How well do first-principles methods describe Ag2Ti2P2S11 (Pnma)?

Volume
- calculated, r2SCAN+rVV10: 20.55 Å³/atom
- experiment: 20.68 Å³/atom (293 K, diffraction)